First-principles data

hexagonal Mg2Cr3O8 in No. 186 | r2SCAN+U | maximum magnetic moment on an individual atom: 1.78 μB | magnetisation μ_0M: 0.52 T | energetic preference for ferromagnetism over the lowest-lying alternative ordering: 1 meV per magnetic atom
TbFe2GeN in Cmcm | r²SCAN (remark: 4f moments left out) | maximum magnetic moment on an individual atom: 2.38 μB | magnetisation μ_0M: 0.00 T | unsigned degree of spin polarisation at E_F: 0.00 % | energetic preference for ferromagnetism over the lowest-lying alternative ordering: -130 meV per magnetic atom
Mg14ZnFeSi8O32 in P-1 | r2SCAN+U (remark: the magnetic order is undecided) | maximum magnetic moment on an individual atom: 3.48 μB | magnetisation μ_0M: 0.08 T | energetic preference for ferromagnetism over the lowest-lying alternative ordering: 0.0 meV per magnetic atom
monoclinic Mg2MnNb2O8 in No. 15 | HSE | maximum magnetic moment on an individual atom: 4.23 μB | magnetisation μ_0M: 0.00 T | energetic preference for ferromagnetism over the lowest-lying alternative ordering: -6 meV per magnetic atom
TiSiO3 in C2/m | r2SCAN+U+rVV10 (remark: the magnetic order is undecided) | maximum magnetic moment on an individual atom: 0.69 μB | magnetisation μ_0M: 0.00 T
monoclinic Ti3Se3S in No. 8 | r2SCAN+rVV10 | maximum magnetic moment on an individual atom: 0.82 μB | magnetisation μ_0M: 0.00 T | unsigned degree of spin polarisation at E_F: 0.00 % | energetic preference for ferromagnetism over the lowest-lying alternative ordering: -5 meV per magnetic atom
orthorhombic dicobalt silicide | GGA-PBEsol (remark: the magnetic order is undecided) | maximum magnetic moment on an individual atom: 0.29 μB | magnetisation μ_0M: 0.16 T | unsigned degree of spin polarisation at E_F: 25 % | energetic preference for ferromagnetism over the lowest-lying alternative ordering: 3 meV per magnetic atom
rhombohedral La2NiOsO6 in No. 148 | r²SCAN | maximum magnetic moment on an individual atom: 1.59 μB | magnetisation μ_0M: 0.00 T | energetic preference for ferromagnetism over the lowest-lying alternative ordering: -41 meV per magnetic atom
tetragonal CoIr3 in No. 123 | r²SCAN | maximum magnetic moment on an individual atom: 1.91 μB | magnetisation μ_0M: 0.44 T | unsigned degree of spin polarisation at E_F: 26 % | energetic preference for ferromagnetism over the lowest-lying alternative ordering: 39 meV per magnetic atom
rhombohedral NiGeO3 in No. 148 | r2SCAN+U+rVV10 | maximum magnetic moment on an individual atom: 1.69 μB | magnetisation μ_0M: 0.00 T | energetic preference for ferromagnetism over the lowest-lying alternative ordering: -2.6 meV per magnetic atom
monoclinic Sr7ScRh8Te8O48 in No. 5 | r²SCAN (remark: the magnetic order is undecided) | maximum magnetic moment on an individual atom: 0.51 μB | magnetisation μ_0M: 0.08 T | energetic preference for ferromagnetism over the lowest-lying alternative ordering: 1 meV per magnetic atom
triclinic Hg8Zn3MoTe12 in No. 1 | r2SCAN+rVV10 | maximum magnetic moment on an individual atom: 2.49 μB | magnetisation μ_0M: 0.00 T | unsigned degree of spin polarisation at E_F: 0.00 % | energetic preference for ferromagnetism over the lowest-lying alternative ordering: -11 meV per magnetic atom
MgMn6Sn6 in P6/mmm | r²SCAN | maximum magnetic moment on an individual atom: 3.68 μB | magnetisation μ_0M: 0.00 T | unsigned degree of spin polarisation at E_F: 0.00 % | energetic preference for ferromagnetism over the lowest-lying alternative ordering: -34 meV per magnetic atom [measured: ordered moment = 2.32 μB (powder, for Mn, 2 K, neutron diffraction)]
orthorhombic FeIr3O8 in No. 71 | r²SCAN | maximum magnetic moment on an individual atom: 3.75 μB | magnetisation μ_0M: 0.32 T | unsigned degree of spin polarisation at E_F: 15 % | energetic preference for ferromagnetism over the lowest-lying alternative ordering: 9 meV per magnetic atom
triclinic Ag16Hg8AuGe7S32 in No. 1 | r²SCAN | maximum magnetic moment on an individual atom: 0.18 μB | magnetisation μ_0M: 0.00 T | energetic preference for ferromagnetism over the lowest-lying alternative ordering: -3 meV per magnetic atom
monoclinic tungsten dioxide | r2SCAN+U (remark: the magnetic order is undecided) | maximum magnetic moment on an individual atom: 0.70 μB | magnetisation μ_0M: 0.00 T